compound & symmetry & case & functional & remark & bulk modulus [GPa] & experiment \\
\hline
loellingite FeAs2 & - & - & MACE-MPA-0+D3(BJ) (machine-learned potential) & - & 165 & - \\
intermetallic CoPtNi2 & R-3m & - & EAM (force field) & - & 183 & - \\
Pb2CuO2Br & R-3m & - & MACE-MPA-0 (machine-learned potential) & - & 55 & - \\
As2Te2ClI & P3m1 & - & PET-OMAD-S+D3(BJ) (machine-learned potential) & - & 37 & - \\
Cu & Fm-3m & - & DFT (PBE) & - & 134 & bulk modulus = 140 GPa (cold-drawn) \\
MoSiC2 & P-4m2 & - & PET-MAD-S 1.6 (machine-learned potential) & - & 192 & - \\
MgSiN2 & P3m1 & on the lattice of MgGeN2 & DFT (PBEsol) & - & 99 & unstrained MgSiN2 (Pna21): bulk modulus = 184 GPa (powder) \\
TiCo6Pb3Si3 & P3m1 & - & PET-OMat-S (machine-learned potential) & - & 142 & - \\
La4PO4Cl & C2/m & - & SevenNet-0 (machine-learned potential) & - & 49 & - \\
yttrium iron silicide YFe2Si2 & I4/mmm & - & DFT (PBEsol) & - & 154 & - \\
yttrium gallium nitride Y2GaN3 & I4/mmm & - & r2SCAN meta-GGA & - & 162 & - \\
lithium copper nitride Li7Cu2N3 & R-3m & - & DFT (PBE) & - & 68 & - \\
ZnGaAlO4 & Imma & - & r2SCAN meta-GGA & - & 205 & - \\
Ge2ZrSnO6 & P4/mmm & - & SevenNet-l3i5 (machine-learned potential) & - & 166 & - \\
Fe5Co6Pt2Ni & P4mm & - & PET-OMat-S (machine-learned potential) & - & 183 & - \\
antiperovskite Ca3SnO & Pm-3m & - & r2SCAN meta-GGA & - & 60 & - \\
Cd2SiMoO7 & Cm & - & DFT (PBEsol) & - & 97 & - \\
intermetallic Y4Pd4AlBi & P4/m & - & PW91 & - & 85 & - \\
intermetallic Ni7Pd & Fm-3m & - & MACE-MPA-0 (machine-learned potential) & - & 207 & - \\
TiMoCoPt & F-43m & - & PET-OMat-S (machine-learned potential) & not the ground state & 195 & - \\
VB & Fm-3m & - & DFT-LDA & - & 263 & - \\
intermetallic FePdNi2 & Pmm2 & - & EAM (force field) & - & 148 & - \\
scandium indium nitride Sc3In2N5 & R-3m & - & DFT (PBE) & - & 183 & - \\
B2 AuMn & - & - & PET-OMat-S (machine-learned potential) & not the ground state & 104 & - \\
Ge3Si3N8 & R3 & - & PET-MAD-S 1.6 (machine-learned potential) & - & 244 & - \\
SiGe & P-6m2 & - & DFT (PBEsol) & - & 81 & - \\
rock-salt KCl & Fm-3m & - & PBEsol+SOC & - & 19 & bulk modulus = 17.4 GPa (NaCl structure, 298 K, adiabatic) \\
Mg5S3Se2 & Cm & - & PET-OMat-S (machine-learned potential) & - & 50 & - \\
tantalum tungsten chromium nitride TaWCr2N2 & P4mm & - & PET-OMat-S (machine-learned potential) & - & 305 & - \\
Al3AsSb2 & P-4m2 & - & DFT (PBE) & - & 54 & - \\
B2 YZn & - & - & r2SCAN meta-GGA & - & 66 & bulk modulus = 62 GPa \\
barium zirconium hafnium oxide Ba3Zr2HfO9 & P-3m1 & - & SevenNet-l3i5 (machine-learned potential) & - & 152 & - \\